Simulation summary

In experiments on Te (P3121), the shear modulus is 16.7 GPa (A8), the Young's modulus is 41.3 GPa (298 K, crystallographic direction not reported), the C11 is 32.7 GPa (single crystal, 295 K, sound velocity), the C12 is 9.1 GPa (single crystal), the C13 is 24.9 GPa (trigonal, single crystal, 298 K) and the C33 is 72.2 GPa (single crystal, 295 K, sound velocity). trigonal tellurium (P3121) was studied in DFT (LDA) (remark: doubtful), where its VRH shear modulus G equals 25.73 GPa, its Young's modulus (Voigt–Reuss–Hill average) equals 63.95 GPa, its C11 equals 61.25 GPa, its C12 equals 15.54 GPa, its C13 equals 37.92 GPa and its C33 equals 95.20 GPa.

MgH4ZnO4 (P2/m) (biaxial ε_∥ = +1.2%, (100) plane) was studied in HSE06@PBE, where its calculated band-gap energy equals 4.97 eV.

BiLiMg (F-43m) was studied in PBEsol+SOC, where its average volume per atom equals 22.9 Å³ per atom.

zirconium germanate (ZrGeO4) (P321) (0.5 GPa) was studied in HSE06@PBE, where its calculated band-gap energy equals 5.84 eV.

NbTa2Hf2C5 (R-3m) (biaxial ε_∥ = -1%, (0001) plane) was studied in DFT-PBEsol, where its unit-cell parameter a equals 3.155 Å, its c-axis length equals 39.28 Å, its density equals 12.83 g/cm^3, its ⟨d_NN⟩ equals 2.232 Å, its smallest first-neighbour distance of hafnium equals 2.263 Å and its first-shell Hf bond distance (max.) equals 2.287 Å.

Within DFT-PBE, ZnMgO2 (P-4m2) (+1.5% shear, axes [100] and [001]) is found to have a ⟨d_NN⟩ of 1.989 Å, a smallest first-neighbour distance of magnesium of 1.981 Å and a first-shell Mg bond distance (max.) of 1.988 Å.

Cr2O3 (R-3c) (-2% biaxial strain in the (10-10) plane) was studied in DFT-PBEsol, where its CBM effective mass equals 2.01 m_0.

GeSi2N4 (Pm) (uniaxially strained by +1.5% along [100], zero transverse strain) was studied in GFN1-xTB (tight binding) (remark: doubtful), where its CBM effective mass equals 1.25 m_0.

In experiments on GeTe (Fm-3m), the volume is 27.27 Å³/atom (diffraction). α-germanium monotelluride was studied in optB88-vdW, where its average volume per atom equals 28.6 Å³ per atom.

Experiment gives AgAlO2 (P63/mmc) a volume of 11.09 Å³/atom (diffraction). delafossite silver aluminum oxide (R-3m) was studied in DFT-PBE, where its average volume per atom equals 11.4 Å³ per atom.

ZrTi3O8 (P-4m2) (-2.4% biaxial strain in the (110) plane) was studied in PET-OMAD-S (machine-learned potential), where its average volume per atom equals 11.8 Å³ per atom.

Within DFT-PBEsol, NaNiO2 (Cmcm) (spins ferromagnetic) is found to have a net magnetic moment μ of 0.25 Bohr magnetons per atom.

A 2D form of indium monosulfide (InS) was studied in DFT-PBEsol, where its EA equals 3.75 eV.

In the lab, unstrained KNbO3 (P4mm) shows a volume of 12.98 Å³/atom (diffraction). Within PET-OMat-S (machine-learned potential), tetragonal potassium niobium oxide (biaxial ε_∥ = -1.6%, (001) plane) is found to have an average volume per atom of 14.5 Å³ per atom.

ZnCr2O2Se2 (Cm) (spins alternating (010) planes) was studied in DFT-PBEsol, where its calculated minimum vertical band gap equals 0.338 eV.

AlInPAs (R3m) was studied in PBEsol+D3(BJ), where its formation energy per atom equals -0.28 eV per atom.

GeSi2 (C2/m) (biaxial ε_∥ = -1.5%, (001) plane) was studied in MS2, where its calculated minimum vertical band gap equals 1.496 eV.

Within DFT-r2SCAN, ZrTe (Fm-3m) is found to have a calculated band-gap energy of 0.00 eV.

Within DFT-PBEsol, Sn3TiS4Se4 (C2/m) (-1.2% [001] uniaxial strain) is found to have an average volume per atom of 23.7 Å³ per atom.

Within DFT-PBE, AlCoLa2O6 (P4/mmm) (remark: doubtful) is found to have an average DOS within approximately ±0.2 eV of the Fermi level of 0.200 states/eV per atom and a spin polarization near the Fermi level of -30.79 %.

PdCd3 (Pm-3m) (-1.5% uniaxial strain along [001]) was studied in vdW-DF2, where its lowest optical phonon frequency at Γ (imaginary shown as negative) equals 57.00 cm^-1.

Within PBE+D3(BJ), MoWSe4 (P-3m1) (biaxial ε_∥ = +0.5%, (0001) plane) is found to have a hole conductivity effective mass (directional harmonic mean) of 0.896 m_0, a total energy per atom referenced to zero strain of 0.572 meV atom⁻¹ and a ⟨σ_∥⟩ (tension positive) of 1.118 GPa.

Within DFT-PBE, BeTe3 (P-421m) is found to have a calculated band-gap energy of 0.33 eV.

Within PET-MAD-S 1.6 (machine-learned potential), Mo2WNb2 (C2/m) (uniaxially strained by +2.4% along [010], zero transverse strain) is found to have a total energy per atom referenced to zero strain of 7.690 meV atom⁻¹ and a uniaxial stress σ (positive in tension) of 6.102 GPa.

When unstrained Ag2Se (α, orthorhombic, P212121) is measured, the density is 8.25 g/cm³ (pycnometric). silver(I) selenide (Ag2Se) (Fm-3m) (biaxial ε_∥ = -2.4%, (001) plane) was studied in DFT-PBE, where its density equals 7.351 g/cm^3, its ⟨d_NN⟩ equals 2.789 Å, its smallest first-neighbour distance of silver equals 2.789 Å, its first-shell Ag bond distance (max.) equals 2.789 Å and its out-of-plane strain normal to (001) equals 4.612 %.

Within GFN1-xTB (tight binding), SnSi4Ge5 (Cm) (+1.5% [001] uniaxial strain) is found to have a total energy per atom referenced to zero strain of 1.795 meV atom⁻¹ and a uniaxial stress σ (positive in tension) of 1.627 GPa.

Within PET-MAD-S 1.6+D3(BJ) (machine-learned potential), PtHfS4 (P2/m) (biaxial ε_∥ = +1.5%, (100) plane) is found to have an average volume per atom of 20.8 Å³ per atom.

nickel phosphorus triselenide (NiPSe3) (R3) (biaxial ε_∥ = +0.75%, (0001) plane) was studied in r2SCAN+rVV10, where its hole conductivity effective mass (directional harmonic mean) equals 1.201 m_0, its largest local magnetic moment (spin contribution) equals 1.298 μB, its total energy per atom referenced to zero strain equals 1.118 meV atom⁻¹ and its ⟨σ_∥⟩ (tension positive) equals 1.182 GPa.

Within DFT-PBE, Pb2ScSbO6 (P4/mmm) (8 GPa) is found to have a calculated band-gap energy of 2.28 eV.

Within rigid-ion Morse (force field), GeSiO4 (C2) (3 GPa) is found to have an average volume per atom of 14.9 Å³ per atom.

IrMnB2P2 (P1) (4 GPa) was studied in DFT-PBE (remark: doubtful: the cells may differ in a second way, such as a distortion that only some of them made, so their differences needn't come from the stated change), where its average DOS within approximately ±0.2 eV of the Fermi level equals 0.153 states/eV per atom.

Within r2SCAN+D3(BJ), HgCdI4 (P-4m2) is found to have a calculated minimum vertical band gap of 1.900 eV.